crystal & symmetry & system & method & remark & result & measured \\
\hline
ScNi3Ga2 & P63/mmc & -3% uniaxial strain along [0001] & HSE & - & DOS within ~0.4 eV of E$_{F}$ 0.330 states/eV per atom; strain energy 6.303 meV atom⁻¹; uniaxial stress (+ tensile, − compressive) -5.436 GPa & - \\
SiO$_{2}$ (silica) & Ia$\bar{3}$d & (111) in-plane biaxial strain of +1.5% & HSE & - & calculated direct gap E$_{g}$,dir 7.342 eV & unstrained SiO2 (P42/mnm): optical gap = 8.75 eV (single crystal, 290 K, optical absorption threshold) \\
RbKBrI & P4/mmm & (110) in-plane biaxial strain of +1.6%, no out-of-plane cell relaxation & PET-OMat-S+D3(BJ) (machine-learned potential) & - & strain energy 2.305 meV atom⁻¹; average of the two in-plane principal stresses (tension taken as positive) 0.513 GPa & - \\
SrCaAu2Pb2 & P-3m1 & on the lattice of SrCaAu2Sn2 & r²SCAN & - & DOS within ~0.2 eV of E$_{F}$ 0.301 states/eV per atom & - \\
LaGdNi4Ga2 & P-6m2 & at 8 GPa & PET-OMat-S (machine-learned potential) & - & cell volume per atom 16.2 Å³ per atom & - \\
Zr3IrCo2 & P-3m1 & on the lattice of Ti3IrCo2 & PBEsol+DMFT & - & highest long-lived on-site d-electron moment in the paramagnetic (PM) phase 0.405 μB; largest instantaneous d-electron local moment 1.432 μB; quasiparticle mass enhancement 1/Z 1.298 & - \\
titanium platinum nickel germanide (Ti$_{5}$Pt$_{4}$NiGe$_{5}$) & R3m & - & AM05 & doubtful: it includes the strain energy of another functional's geometry & E$_{form}$ -0.79 eV per atom & - \\
hafnium titanium oxide (Hf$_{3}$TiO$_{8}$) & R$\bar{3}$m & pressurized to 16 GPa & HSE & - & calculated direct gap E$_{g}$,dir 3.851 eV & - \\
Nb$_{2}$Rh intermetallic & Fmmm & - & HISS & - & bulk modulus B 224 GPa & - \\
ε1-copper germanide & - & +2% axial strain in the [100] direction & r²SCAN & - & cell volume per atom 12.5 Å³ per atom & - \\
Pd$_{8}$InSn$_{2}$ intermetallic & C2/m & - & HSE & - & cell volume per atom 16.4 Å³ per atom & - \\
CoPt$_{6}$In intermetallic & P4/mmm & - & PET-OMat-S (machine-learned potential) & not the ground state & cell volume per atom 15.6 Å³ per atom & - \\
Ta$_{7}$Co intermetallic & Im$\bar{3}$m & - & PET-OMat-S (machine-learned potential) & - & E$_{form}$ 0.01 eV per atom & - \\
cesium lithium iridium oxide (Cs$_{2}$LiIrO$_{6}$) & Fm$\bar{3}$m & - & TASK & - & electron band mass 1.11 m_e & - \\
niobium tungsten molybdenum selenide (NbWMoSe$_{6}$) & Cm & - & r2SCAN+rVV10 & - & calculated band gap 0.00 eV & - \\
thortveitite-type scandium pyrogermanate & - & pressurized to 3 GPa & LDA & - & calculated band gap 4.46 eV & - \\
Hf2Ni2Au & P4/mbm & -2% biaxial strain in the (100) plane & r²SCAN & - & DOS within ~0.2 eV of E$_{F}$ 0.476 states/eV per atom; average of the two in-plane principal stresses (tension taken as positive) -6.216 GPa & - \\
rubidium sodium phosphide (RbNa$_{2}$P) & Pmmn & with the lattice vectors of CsNa$_{2}$P & SOGGA11-X & - & calculated direct gap E$_{g}$,dir 1.989 eV & - \\
BeAg2GeO4 & I-4 & - & r²SCAN & - & hole effective mass (harmonic mean over directions) 2.801 m_e; isotropic shear modulus μ (Hill approximation) 31.98 GPa; Young's modulus (Voigt–Reuss–Hill average) 88.67 GPa; elastic modulus C$_{11}$ 191.2 GPa; elastic modulus C$_{12}$ 113.3 GPa & - \\
YCd$_{2}$ intermetallic & Cmcm & - & GGA-PBEsol & - & E$_{form}$ -0.31 eV per atom & - \\
tungsten ruthenium iridium oxide (WRuIr$_{2}$O$_{8}$) & Cmm2 & +1% axial strain in the [100] direction & r²SCAN & - & DOS within ~0.4 eV of E$_{F}$ 0.440 states/eV per atom & - \\
RhAgCu$_{5}$Al intermetallic & Pmm2 & - & GGA-PBEsol & - & cell volume per atom 12.7 Å³ per atom & - \\
Y3ZrRh4 & P4/mmm & +2% biaxial strain in the (001) plane & PET-OMAD-S (machine-learned potential) & - & cell volume per atom 19.1 Å³ per atom & - \\
Cu2ZnO4 & I41/amd & - & r²SCAN & - & structural energy difference relative to the I41/a form -34.03 meV atom⁻¹ & - \\
Al$_{4}$Sb$_{3}$Se & Cmmm & - & MACE-MPA-0 (machine-learned potential) & - & isotropic shear modulus μ (Hill approximation) 30.93 GPa; Young's modulus (Voigt–Reuss–Hill average) 78.85 GPa; VRH Poisson's ratio 0.275; longitudinal acoustic velocity (polycrystalline average) 4.417 km s⁻¹; v$_{t}$ (polycrystal) 2.463 km s⁻¹; Debye temperature from elastic wave velocities 289.3 K & - \\
Y$_{3}$Ru$_{2}$Al intermetallic & P4/mmm & with the lattice vectors of Y$_{3}$Ru$_{2}$In & HSE & - & elastic modulus C$_{33}$ 101.0 GPa; elastic modulus C$_{44}$ 45.08 GPa; VRH Poisson's ratio 0.253; longitudinal acoustic velocity (polycrystalline average) 4.684 km s⁻¹; v$_{t}$ (polycrystal) 2.692 km s⁻¹; Debye temperature from elastic wave velocities 318.6 K & - \\
GeSi5 & C222 & +1.5% biaxial strain in the (001) plane & GGA-PBEsol & doubtful: the gap is so narrow that the bands may be inverted & hole effective mass (harmonic mean over directions) 0.222 m_e & - \\
titanium niobium hafnium silicide (Ti$_{2}$NbHfSi$_{4}$) & Pmmm & with the lattice vectors of Ti$_{2}$NbVSi$_{4}$ & HSE & - & calculated band gap 0.00 eV & - \\
Pd$_{3}$TeSe$_{5}$ & R3 & - & SevenNet-0 (machine-learned potential) & - & cell volume per atom 21.5 Å³ per atom & - \\
Ca$_{3}$HfGeO$_{7}$ & I4mm & - & GGA-PBEsol & - & calculated direct gap E$_{g}$,dir 3.345 eV & - \\
PtCo$_{8}$ intermetallic & I4/mmm & - & GGA-PBEsol & - & cell volume per atom 11.0 Å³ per atom & - \\
CS$_{14}$ & R$\bar{3}$m & pressurized to 4.5 GPa & r2SCAN+D3(BJ) & without LO-TO splitting & highest Γ-point phonon frequency 1553 cm^-1 & - \\